First-principles data

Calculations on 4H-SiC in P63mc with r2SCAN+D3(BJ) yield a calculated E_g (direct) of 3.783 eV. Experimentally, SiC (3C, F-43m) has a smallest direct gap of 6.0 eV (298 K).

Calculations on tetragonal Zr₃SnO₈ (zirconium tin oxide) in I-42m with HSE06@PBE yield a calculated E_g (direct) of 5.483 eV.

With HSE06@PBE, we obtain for hexagonal BN in P-6m2 (-2.4% (0001) biaxial strain, out-of-plane dimension fixed) a calculated E_g (direct) of 6.041 eV. As measured, BN (hexagonal (layered), P63/mmc) has a smallest direct gap of 6.42 eV (film, 300 K, photocurrent excitation spectroscopy).

Calculations on rhombohedral InAlO₃ (indium aluminum oxide) in R3m with PBEsol yield a calculated E_g (direct) of 2.177 eV.

Calculations on orthorhombic BiK₂SbF₁₂ in Cmmm (+3% axial strain along [100] at fixed cross-section) with r2SCAN yield a calculated E_g (direct) of 3.770 eV.

Calculations on trigonal ordered InSe₀.₇₅S₀.₂₅ in P3m1 with PBE+D3(BJ) yield a calculated E_g (direct) of 0.447 eV.

With GW (G0W0@PBE), we obtain for tetragonal NaMgAs (sodium magnesium arsenide) in P4/nmm a calculated E_g (direct) of 1.602 eV.

Calculations on trigonal ordered WS₁.₇₅Se₀.₂₅ in P3m1 with rev-vdW-DF2 yield a calculated E_g (direct) of 1.407 eV.